Q: What does GGA-PBEsol give for lead niobium tin oxide (Pb2NbSnO6) [P4/mmm]?
A: The density ρ is 8.859 g/cm^3, the mean nearest-neighbour distance is 2.182 Å, the length of lattice vector a is 4.077 Å, the lattice constant c is 8.144 Å and the average of the 6 shortest interatomic distances from the Nb site is 2.016 Å.

Task: estimate the GGA-PBEsol result for α-Sn.
Answer: atomic volume 35 Å³/atom
When Sn (Fd-3m) is measured, the volume is 34.19 Å³/atom (diffraction).

Task: estimate the WC result for an atomically thin sheet of Sb6SSe4Te4 (remark: doubtful).
Answer: E_vac − E_CBM 4.8 eV

Q: What does GGA-PBEsol give for cobalt silver germanide (CoAgGe2) [Pmn21] (at 1.5 GPa)?
A: The length of lattice vector a is 3.365 Å, the unit-cell parameter b is 5.779 Å, the lattice constant c is 6.164 Å, the density ρ is 8.647 g/cm^3, the mean nearest-neighbour distance is 2.401 Å and the shortest Ag–X distance (X in the first shell) is 2.445 Å.